Simulation summary

Task: estimate the r²SCAN result for the (001) surface of monoclinic Ca$_{4}$AsCl$_{5}$ in C2/m, #12.
Answer: ionization energy 5.0 eV

Q: What does r²SCAN give for trigonal HoMgNi$_{2}$As$_{2}$ in P$\bar{3}$m1, #164?
A: The bulk modulus is 104 GPa.

Q: What does r²SCAN give for the (102) surface of tetragonal BiCu$_{3}$Se$_{4}$ in I$\bar{4}$2m, #121?
A: The work function is 5.1 eV.

Task: estimate the r²SCAN result for ZrP2Se6 in R3.
Answer: bulk modulus 13 GPa

Q: What does r2SCAN+rVV10 give for rhombohedral ordered Sn$_{0.5}$Ge$_{0.5}$Te in R$\bar{3}$m, #166?
A: The shear modulus is 39 GPa and the Young's modulus is 92 GPa.

Q: What does r²SCAN give for the (2$\bar{1}$$\bar{1}$3) surface of rhombohedral Ag$_{3}$BiTe$_{3}$ in R$\bar{3}$, #148?
A: The surface energy is 0.2 J/m².

Q: What does r2SCAN+rVV10 give for the (010) surface of mullite-type Al$_{5}$O$_{6}$(BO$_{3}$)?
A: The ionization energy is 7.5 eV.

Task: estimate the r2SCAN+U result for tetragonal LiCuPO$_{4}$ in I$\bar{4}$, #82.
Answer: bulk modulus 72 GPa

Task: estimate the r²SCAN result for ScNiH3 in Cmcm (remark: the magnetic order is undecided).
Answer: largest atomic moment 0.49 μB, magnetisation 0.20 T, size of the spin polarisation at Fermi level 41 % and lead of parallel spins over the best other order 2 meV per magnetic atom

Task: estimate the r²SCAN result for monoclinic CuCdAlTe$_{3}$ in Cm, #8.
Answer: formation energy -0.5 eV per atom

Task: estimate the r²SCAN result for orthorhombic V$_{3}$Mo$_{2}$B$_{6}$ in Cmmm, #65 (spin-restricted).
Answer: formation energy -0.7 eV per atom

Task: estimate the SCAN result for half-Heusler ScPdBi in F$\bar{4}$3m, #216.
Answer: density 9.00 g/cm³

Task: estimate the r2SCAN+DMFT at 600 K, paramagnetic result for orthorhombic vanadium monoxide in Pmmn, #59 (double counting: following, kelvin: 600).
Answer: paramagnet's largest lasting local moment along one axis by DMFT 2.85 μB and largest instantaneous local moment along one axis by DMFT 2.93 μB

Q: What does r²SCAN give for hexagonal Re$_{3}$Co in P6$_{3}$/mmc, #194?
A: The volume is 14 Å³ per atom.

Task: estimate the r²SCAN result for triclinic ordered In$_{0.5}$Ga$_{1.5}$O$_{3}$ in P$\bar{1}$, #2.
Answer: computed band gap 2.6 eV
In experiments on In0.5Ga1.5O3 (alloy), the band gap is 4.55 eV (film).

Q: What does r²SCAN give for berlinite (aluminium phosphate) in P3$_{1}$21, #152?
A: The volume is 13 Å³ per atom.
Experimentally, it has a volume of 12.89 Å³/atom (diffraction).

Task: estimate the r²SCAN result for the (131) surface of HfTa3Si2 in Fmm2.
Answer: surface energy 2.6 J/m²

Task: estimate the r²SCAN result for cubic Ti$_{6}$PdHg in Pm$\bar{3}$, #200 (remark: the magnetic order is undecided).
Answer: magnetic moment 0.0 μB per atom

Q: What does r2SCAN+rVV10 give for rhombohedral MgZnTeSe in R3m, #160?
A: The computed band gap is 2.2 eV.

Q: What does derived from the RPA on the volume (on r2SCAN's orbitals) give for ThPt in Cmcm?
A: The mass of Th per volume by the RPA is 7.87 g/cm³.

Task: estimate the G0W0 with spin-orbit coupling result for orthorhombic Y$_{2}$SeS$_{2}$ in Immm, #71.
Answer: computed band gap 3.2 eV

Q: What does r²SCAN give for CoNiGa2 in P4/mmm?
A: The computed band gap is 0.0 eV.

Task: estimate the r²SCAN result for Y2Se3 in Fddd.
Answer: bulk modulus 44 GPa

Task: estimate the GW (G0W0@r2SCAN) result for monoclinic sodium silicide in C2/c, #15 (start: r²SCAN).
Answer: computed band gap 2.0 eV

Q: What does r²SCAN give for the (12$\bar{3}$2) surface of rhombohedral Mg$_{2}$Rh$_{3}$Si in R$\bar{3}$m, #166?
A: The surface energy is 1.7 J/m².

Q: What does r2SCAN+DMFT at 600 K with a fixed double counting, paramagnetic give for hexagonal Fe$_{3}$GaGe$_{2}$ in P6/mmm, #191?
A: The paramagnet's gap by DMFT is 0.0 eV, the instantaneous local moment by DMFT is 2.029 μB and the lasting local moment by DMFT is 1.22 μB.

Task: estimate the r²SCAN result for triclinic Fe$_{4}$Al$_{3}$ in P1, #1.
Answer: density 5.70 g/cm³, energy above competing phases 59 meV/atom, cohesive energy 4.38 eV/atom and states at Fermi level 0.52 per eV per atom

Q: What does GGA-PBEsol give for cubic LiPtAl$_{2}$ in Fm$\bar{3}$m, #225?
A: The bulk modulus is 134 GPa.

Q: What does derived from the RPA on the volume (on r2SCAN's orbitals) give for D022 TaNi$_{3}$ in I4/mmm, #139?
A: The density by the RPA is 12.08 g/cm³.

Task: estimate the r2SCAN+U result for orthorhombic Co$_{2}$Mn$_{3}$O$_{8}$ in Pmn2$_{1}$, #31.
Answer: formation energy -1.7 eV per atom

Task: estimate the the RPA on formation and cohesion (on r2SCAN's orbitals) result for ZnHfO3 in R-3c.
Answer: cohesive energy by the RPA 5.85 eV per atom and formation energy by the RPA -2.88 eV per atom

Q: What does r²SCAN give for Li3TmNi8 in R3m, No. 160?
A: The density is 7.26 g/cm³, the energy above competing phases is 18 meV/atom and the states at Fermi level is 0.60 per eV per atom.